First-principles data

## MgZn₃O₄ (Cm), biaxially strained by -1.5% in the (100) plane
PBE results
unit cell dimension a: 22.05 angstrom
length of lattice vector b: 3.242 angstrom
lattice parameter c: 5.591 angstrom
theoretical density: 4.884 g/cm3
mean NN distance: 1.981 angstrom
shortest bond length from O to its first coordination sphere: 1.965 angstrom

## Ni₄GeSi₃ (Pm), biaxially strained by +1.2% in the (001) plane
LDA results
atomic volume: 12 Å^3/atom

## HfZrGe₂O₈ (C222)
PBEsol results
remark: doubtful
harmonic mean of the directional hole effective masses: 4.659 m_e

## fcc copper, under an applied pressure of 6 GPa
PBE results
calculated band gap E_g: 0.0 eV
experiment: Cu (Fm-3m) at ambient pressure: band gap 0 eV (a metal, no gap)

## LuAlTa₂O₈ (P2)
PBEsol results
atomic volume: 11 Å^3/atom

## V₂Fe₃CoGa₂ (R3m)
MACE-MPA-0 (machine-learned potential) results
formation energy: -0.3 eV/atom

## Hf₂Mo₂CN (Cmmm), biaxially strained by +1% in the (010) plane
PBE results
D(E) averaged from about 0.2 eV below to about 0.2 eV above E_F: 0.623 states/eV per atom

## Sc₂InN₃ (P3̄m1), under an applied pressure of 4.5 GPa
revPBE results
electron effective mass: 0.51 m_e

## ScNbFe₄ (P6̄m2), under an applied pressure of 5 GPa
PBE results
atomic volume: 13 Å^3/atom

## TiVMnCu (P4mm)
PET-OMat-S (machine-learned potential) results
atomic volume: 13 Å^3/atom

## Ti₂CrMoAl₁₂ (P4/mmm)
PBE results
calculated band gap E_g: 0.0 eV

## Pb₈SSe₅Te₂ (Pm)
LDA results
remark: doubtful: the gap is so narrow that the bands may be inverted
harmonic mean of the directional hole effective masses: 0.166 m_e

## stannic chloride (C2/c)
HSE06 results
calculated band gap E_g: 3.5 eV

## LiAgGa₂S₄ (I4̄2m)
PET-OMat-S+D3(BJ) (machine-learned potential) results
elastic constant C44: 25.52 GPa
Poisson's ratio from the Hill-averaged bulk and shear moduli: 0.333
polycrystalline longitudinal sound velocity: 4.783 km/s
transverse sound velocity v_t of the polycrystalline aggregate: 2.394 km/s
elastic Debye temperature θ_D: 293.7 K

## WMoSeTe₃ (P3m1), -3% (0001) biaxial strain, out-of-plane dimension fixed
HSE06@PBE results
calculated direct gap E_g,dir: 1.417 eV

## NaAgH₂O₂ (Pma2), biaxially strained by +2.4% in the (010) plane
PBEsol results
calculated direct gap E_g,dir: 1.346 eV

## Sn₂S₃Te (Ima2), +4.5% shear deformation between [100] and [001]
rSCAN results
remark: doubtful: the gap is so narrow that the bands may be crossed or inverted
calculated direct gap E_g,dir: 0.053 eV

## WMoO₆ (Imma), biaxially strained by -0.5% in the (100) plane
SCAN results
calculated band gap E_g: 0.5 eV

## LiBSe₂ (Cm), under an applied pressure of 10 GPa
PBEsol results
largest Li–ligand distance in the first coordination shell: 2.448 angstrom
volumetric strain: -20.09 %

## TiSiC₂ (P6₃mc), biaxially strained by +1.5% in the (0001) plane
mBJ results
electron effective mass: 0.44 m_e

## Y2O3 (R-3c), on the lattice of In2O3
PBEsol results
mean NN distance: 2.129 angstrom
average of the 6 shortest interatomic distances from the Y site: 2.193 angstrom

## B20 manganese monosilicide, biaxially strained by -0.5% in the (001) plane
PET-OMat-S (machine-learned potential) results
E_strain: 0.636 meV atom⁻¹
mean in-plane stress σ_∥ (positive = tensile): -1.794 GPa

## NaInS₂ (R3̄m), biaxially strained by +1% in the (0001) plane
PET-MAD-S 1.6 (machine-learned potential) results
atomic volume: 21 Å^3/atom
experiment: unstrained NaInS2 (R-3m): volume 20.76 Å³/atom (diffraction)

## SnSi3O8 (P3)
PBEsol results
remark: doubtful
harmonic mean of the directional hole effective masses: 2.371 m_e

## TaWSe4, sheet, +1.2% uniaxial strain along a shortest lattice vector
r²SCAN results
calculated band gap E_g: 0.0 eV

## SnSiCrO₆ (R3)
rev-vdW-DF2 results
atomic volume: 11 Å^3/atom

## Li₄CaCdSn₂ (R3̄m), using the Li₄CaCdGe₂ cell parameters
PBE results
D(E) averaged from about 0.2 eV below to about 0.2 eV above E_F: 0.216 states/eV per atom

## L12 FeNi₃, +2% (001) biaxial strain, out-of-plane dimension fixed
PBEsol results
D(E) averaged from about 0.2 eV below to about 0.2 eV above E_F: 0.772 states/eV per atom
spin polarisation of the electronic states near the Fermi level: -59.43 %
largest atomic spin magnetic moment: 2.877 μB
E_strain: 11.98 meV atom⁻¹
mean in-plane stress σ_∥ (positive = tensile): 8.803 GPa
experiment: unstrained FeNi3 (Cu3Au type, Pm-3m): ordered moment 2.97 μB (for Fe, ordered, neutron diffraction)

## PdCuAuSn (Pmm2), -3.6% (100) biaxial strain, out-of-plane dimension fixed
PBEsol results
D(E) averaged from about 0.2 eV below to about 0.2 eV above E_F: 0.328 states/eV per atom
E_strain: 46.68 meV atom⁻¹
mean in-plane stress σ_∥ (positive = tensile): -14.01 GPa

## Zn₄Se₃Te (Cm)
PBEsol results
atomic volume: 24 Å^3/atom

## lead hafnate (P4mm)
MS2 results
calculated direct gap E_g,dir: 2.628 eV
experiment: PbHfO3 (perovskite, Pbam): band gap 3.4 eV (optical measurement)

## CuNbO3 (Cmcm)
PBEsol results
atomic volume: 11 Å^3/atom
experiment: CuNbO3 (C2/m): volume 13.54 Å³/atom (diffraction)